Computed values

Calculations on γ-ZnCl2 with HSE06+D3(BJ) yield an atomic volume of 23.8 Å^3/atom. As measured, ZnCl2 (P21/c) has a volume of 25.10 Å³/atom (diffraction).
With SOGGA, we obtain for Ga4Al2N4SbP (Cm) an atomic volume of 14.3 Å^3/atom.
Calculations on NbNaS3 (#38) with GGA-PBEsol yield an atomic volume of 22.0 Å^3/atom.
Calculations on PdCu3 (I4/mmm) with HSE yield an atomic volume of 12.8 Å^3/atom. Measurements on PdCu3 (P4/mmm) find a volume of 12.50 Å³/atom (diffraction).
With PET-OMAD-S (machine-learned potential), we obtain for AgAsSnS4 (#74) an atomic volume of 21.6 Å^3/atom.
With GGA-PBEsol, we obtain for SnSr2BaO (#123) an atomic volume of 28.2 Å^3/atom.
With GGA-PBEsol, we obtain for Ga4CaSr5As8 (#5) an atomic volume of 25.8 Å^3/atom.
Calculations on TaLaSr2O6 (#148) with MS1 yield an atomic volume of 15.4 Å^3/atom.
Calculations on Zr2HfN (Immm) with r²SCAN yield an atomic volume of 18.1 Å^3/atom.
With PET-OMAD-S (machine-learned potential), we obtain for CuPt2Zr (#139) an atomic volume of 15.4 Å^3/atom.
With AM05, we obtain for AgAu4Hf (#12) an atomic volume of 17.4 Å^3/atom.
With r²SCAN, we obtain for chalcopyrite ZnGeSb2 (I-42d) (+1.5% biaxial strain in the (001) plane) an atomic volume of 28.9 Å^3/atom.
With MACE-MPA-0 (machine-learned potential), we obtain for NiRuAl2 (I-4m2) an atomic volume of 13.0 Å^3/atom.
With GGA-PBEsol, we obtain for AlIrRuHf (#216) an atomic volume of 15.0 Å^3/atom.
Calculations on Zn3CdS2Te2 (#160) with GGA-PBEsol yield an atomic volume of 24.7 Å^3/atom.
Calculations on TiCu2Ga (Fm-3m) with SCAN yield an atomic volume of 13.1 Å^3/atom.